First-principles data

| Compound | Space group | System | experiment | Theory | Remark | Result |
|---|---|---|---|---|---|---|
| Mg2MnSe3 | Cm | neutral vacant Se site (Va_Se) (next to 2 Mg and 2 Mn), periodic cell with 30 atoms | - | PBEsol+DMFT | not the ground state | maximum long-time d-shell magnetic moment in the paramagnetic phase 4.862 μB; largest equal-time local magnetic moment of any d shell 4.877 μB |
| Al2C2NbZr3 | P3m1 | (11-20) surface, film thickness 6.5 Å | - | r²SCAN | - | mean nearest-neighbour distance 2.278 Å; film thickness (nucleus to nucleus) 4.986 Å; minimum interatomic distance 2.040 Å |
| tungsten(IV) oxide (WO2) | P21/c | - | volume = 11.09 Å³/atom (diffraction) | r²SCAN | - | volume 10.0 Å3/atom |
| GaHf2Zn2 | Cmmm | - | - | mTASK | - | electronic density of states near the Fermi level (within about 0.2 eV) 0.352 states/eV per atom |
| BaPtSr | P3m1 | neutral vacant Sr site (Va_Sr), periodic cell with 27 atoms | - | r²SCAN | - | mean radial displacement of the defect's first coordination shell (positive outward) 0.090 Å; maximum change in position of a host atom 0.101 Å |
| Nb2Mo2S7Se | Cm | - | - | r²SCAN+D3(BJ) | - | volume 19.0 Å3/atom |
| Sr2CoGe2O7 | P-421m | Ga substituting for Co, 1 in 4 | - | HSE | doubtful: the moment doesn't fit the electron count, so bands are partly filled on this k-mesh | computed largest gap near EF 2.922 eV; computed energy separation between the highest filled and lowest empty states 0.000 eV; total magnetization of the cell 8.25 μB; maximum local spin moment 2.676 μB |
| GeRhTa | Pnma | (010) surface, film thickness 5.7 Å | - | r²SCAN | - | surface energy 2.53 J m-2 |
| Cd7STe6 | R3m | neutral vacant Cd site (Va_Cd) (site 5 of 7), periodic cell with 42 atoms | - | HSE | doubtful: the run may have ended in a false, metastable or unconverged electronic or spin state | computed largest gap near EF 0.934 eV; computed energy separation between the highest filled and lowest empty states 0.000 eV |
| Bi2Sc3Te | C2/c | - | - | SOGGA | doubtful: it includes the strain energy of another functional's geometry | E_form -0.87 eV/atom |
| Cd3HgS3Se | Amm2 | neutral Hg-on-Se antisite, 32-atom cell | - | MS0 | doubtful: the moment doesn't fit the electron count, so bands are partly filled on this k-mesh | total magnetization of the cell 1.556 μB; maximum local spin moment 0.152 μB |
| PPd8Si2 | C2/m | (110) surface, film thickness 3.9 Å | - | HSEsol | - | computed bandgap energy 0.00 eV |
| LiSSeTl | I212121 | - | - | HSE | - | E_form -0.72 eV/atom |
| O7Pb4S | R3 | - | - | r²SCAN | doubtful: the average over energy may be far from the value at the Fermi level itself, and can even change the other way | electronic density of states near the Fermi level (within about 0.4 eV) 0.438 states/eV per atom |
| CoGa2Ru | Fm-3m | (110) surface, film thickness 4.1 Å | - | PBEsol+SOC | doubtful: it includes the strain energy of another functional's geometry | surface energy 1.99 J m-2 |
| rhombohedral elemental bismuth | R-3m | As on a lattice site (As_Bi), on 1 of 32 sublattice sites | - | HSE | - | substitution energy 0.16 eV |